| formula | symmetry | case | measured | functional | result |
|---|---|---|---|---|---|
| half-Heusler PtTiGe | F-43m | Pt-site Lu, doped with 12.5% lutetium | - | r²SCAN | length of lattice vector a 5.958 angstrom |
| 2H-NiBaO3 | P63/mmc | Ni-site Sc, sublattice concentration 1/6 | - | r²SCAN | length of lattice vector a 5.682 angstrom; cell parameter along the c axis 4.878 angstrom; average bond length at the dopant site (6 nearest neighbors) 2.082 angstrom; volume change per atom 3.241 % |
| AgZrGe2 | P4/nmm | - | - | r²SCAN | length of lattice vector a 3.861 angstrom; cell parameter along the c axis 9.683 angstrom; theoretical density 7.921 g/cm³; mean nearest-neighbour distance 2.758 angstrom; average distance between Ge and its 8 nearest neighbours 2.801 angstrom |
| HgZnTe2 | P1 | - | - | HSE | length of lattice vector a 4.478 angstrom; cell parameter along the b axis 7.360 angstrom; cell parameter along the c axis 11.88 angstrom |
| ordered Pt3Ge1.5Si0.5 | C2/m | - | - | r²SCAN | length of lattice vector a 12.31 angstrom; cell parameter along the b axis 3.361 angstrom; cell parameter along the c axis 7.656 angstrom |
| Pd3RhTe6 | R3 | Pd-site Ni (site 2 of 3), sublattice concentration 1/12 | - | GGA-PBEsol | length of lattice vector a 7.061 angstrom; cell parameter along the c axis 16.03 angstrom; average bond length at the dopant site (7 nearest neighbors) 2.671 angstrom; volume change per atom -0.849 % |
| Nb3Au2 | I4/mmm | Ru substituting for Au, 1 in 10 | - | r²SCAN | length of lattice vector a 3.387 angstrom; cell parameter along the c axis 15.36 angstrom; average bond length at the dopant site (14 nearest neighbors) 3.011 angstrom; volume change per atom -0.383 % |
| rock-salt BaO | - | O-site As, sublattice concentration 1/16 | - | r²SCAN | length of lattice vector a 5.627 angstrom; average bond length at the dopant site (6 nearest neighbors) 3.047 angstrom; volume change per atom 4.549 % |
| 2H-CuScO2 | - | - | a = 3.217, c = 11.405 Å (200 K, diffraction) | r²SCAN | length of lattice vector a 3.225 angstrom; cell parameter along the c axis 11.39 angstrom |
| W | Pm-3n | Ni substitutional (12-fold site), sublattice concentration 1/32 | - | r²SCAN | length of lattice vector a 5.034 angstrom; average bond length at the dopant site (12 nearest neighbors) 2.784 angstrom; volume change per atom -1.116 % |
| hexagonal HgO | - | Hg-site Cu, sublattice concentration 1/12 | - | HSE06+D3 | length of lattice vector a 3.650 angstrom; cell parameter along the c axis 8.771 angstrom; average bond length at the dopant site (2 nearest neighbors) 1.882 angstrom; volume change per atom -2.727 % |
| Ga4NPAs2 | I-42m | - | - | r²SCAN | length of lattice vector a 5.328 angstrom; cell parameter along the c axis 10.56 angstrom; theoretical density 5.248 g/cm³; mean nearest-neighbour distance 2.162 angstrom; closest atom–atom distance 2.012 angstrom |